Simulation summary

compound & symmetry & system & method & remark & result & experimental value \\
\hline
spinel germanium nitride & - & based on the r2SCAN crystal structure & G0W0@PBE & - & theoretical direct band gap 3.44 eV & - \\
manganese bismuth telluride & R$\bar{3}$m & - & vdW-DF3-opt2 & - & volume per atom 31 Å³ per atom & volume = 31.69 Å³/atom (diffraction) \\
copper aluminate & Fd$\bar{3}$m & - & B3LYP & in its own antiferromagnetic order & magnetization M 0.0 μB/atom & - \\
Ba$_2$GdInTe$_5$ & Cmc2$_1$ & structure from r2SCAN with the rVV10 vdW correction & CAM-B3LYP & - & theoretical electronic band gap 3.8 eV & - \\
chalcopyrite ZnSnP2 & I-42d & - & rev-vdW-DF2 & - & C$_{33}$ 103 GPa; C$_{44}$ 51.1 GPa; C$_{66}$ 51.0 GPa & - \\
B2 nickel monoaluminide & - & - & revPBE & - & C$_{33}$ 199 GPa; C$_{44}$ 113 GPa; C$_{66}$ 113 GPa & C44 = 112.1 GPa (B2) \\
marshite (copper iodide) & - & - & PBEsol & of the electrons alone, at long wavelengths & optical refractive index 2.59; double refraction 0.000 & refractive index = 2.313 (at 671 nm) \\
diyttrium carbide electride & - & - & PET-OMATPES (a learned potential that was trained on r2SCAN), at its own relaxed structure and not DFT's & - & volume per atom 23 Å³ per atom & volume = 22.71 Å³/atom (diffraction) \\
KAl3(SO4)2(OH)6 & R-3m & - & r2SCANh & - & Debye characteristic temperature 674 K & - \\
B27 iron monoboride & - & - & PBE0 & - & unit-cell edge length a 5.640 Å; lattice constant b 2.963 Å; c-axis length 4.226 Å & a = 5.501, b = 2.948, c = 4.06 Å (powder X-ray diffraction, on the paper's own axes) \\
orthorhombic calcium zirconate & - & - & PBE+D3 & - & shear modulus of a randomly oriented polycrystal 89.1 GPa; polycrystalline elastic modulus E 224 GPa; isotropic Poisson ratio ν 0.260; C$_{11}$ 298 GPa; C$_{12}$ 87.1 GPa; C$_{13}$ 114 GPa & Young's modulus = 180 GPa (ceramic) \\
ytterbium hexaboride & Pm$\bar{3}$m & - & revPBE+D3 & - & formation enthalpy -0.4 eV/atom & - \\
InGaO$_3$ II & - & - & optB86b-vdW & - & volume per atom 12 Å³ per atom & volume = 11.42 Å³/atom (diffraction) \\
NbS2Cl2 & C2/m & on the r2SCAN+rVV10 structure & G0W0@r2SCAN & - & theoretical direct band gap 2.85 eV & - \\
CeNi$_2$Al$_3$ & P6/mmm & - & HSEsol & - & volume per atom 16 Å³ per atom & - \\
tetragonal strontium molybdate & - & - & B3LYP & - & high-frequency dielectric constant 3.23 & - \\